Calculated properties

Q: What does DFT (r2SCAN) give for BaAgSeF (space group P4/nmm) (+1% uniaxial strain along [100])?
A: The total energy per atom referenced to zero strain is 0.487 meV/atom and the uniaxial normal stress (compression negative) is 0.694 GPa.

Q: What does DFT (r2SCAN) give for chalcopyrite CuGaSe2 (at 0.5 GPa)?
A: The B_0 is 72 GPa.
Measurements on CuGaSe2 (chalcopyrite, I-42d) at ambient pressure find a bulk modulus of 71 GPa.

Q: What does DFT (r2SCAN) give for Li3CrMo2O6 (space group C2/m) (remark: not the ground state; doubtful)?
A: The avg. distance from Mo to its 6 NNs is 2.111 Å and the avg. distance from Cr to its 6 NNs is 2.006 Å.

Q: What does DFT (LDA) give for trigonal potassium scandium cadmium fluoride KScCdF6 (space group P312)?
A: The volume is 15.8 Å³/atom.

Task: estimate the DFT (r2SCAN) result for LaTiZnGe2 (space group I-4m2).
Answer: product of resistivity and electron mean free path, averaged over directions 35.29 10⁻¹⁶ Ω m², ρλ figure of merit for basal-plane transport 35.02 10⁻¹⁶ Ω m² and c-axis resistivity scaling figure of merit (ρ_0λ) 35.85 10⁻¹⁶ Ω m²

Task: estimate the DFT (PBEsol) result for tetragonal intermetallic Ta2W2Mo (space group I4mm) (+1% uniaxial strain along [100]).
Answer: volume 16.3 Å³/atom

Task: estimate the DFT (PBEsol) result for MgO (space group P3m1) (+2.4% shear strain between [1-100] and [11-20]) (remark: without LO-TO splitting).
Answer: highest-frequency Γ mode without LO–TO splitting 659 1/cm
As measured, unstrained MgO (rocksalt, Fm-3m) has a highest zone-centre phonon of 396 cm⁻¹ (single crystal, 300 K, infrared spectroscopic ellipsometry).

Task: estimate the DFT (r2SCAN) result for rhombohedral InGa2B2As5 (space group R3m) (at 6 GPa).
Answer: change in cell volume -6.336 %

Task: estimate the AM05 result for tetragonal tantalum nickel aluminum germanide Ta2Ni4Al3Ge3 (space group I4/mmm).
Answer: electronic DOS in a window of about ±0.4 eV centered on the Fermi energy 0.333 states/eV per atom

Q: What does HISS give for orthorhombic CaCoOS (space group Cmc2_1)?
A: The largest on-site spin moment is 2.488 Bohr magnetons.
Experimentally, CaCoOS (P63mc) has an ordered moment of 2.72 μB (for Co, 8 K, neutron powder diffraction).

Q: What does DFT (r2SCAN) give for tetragonal tantalum molybdenum nitride TaMoN (space group P4/nmm)?
A: The softest optical mode frequency at q = 0 (negative if unstable) is 114.0 1/cm.

Task: estimate the DFT (r2SCAN) result for Ag3NbO4 (space group Imm2) (remark: doubtful: it relaxed to a cell whose proportions differ from the given one's by over 8%).
Answer: volume 16.9 Å³/atom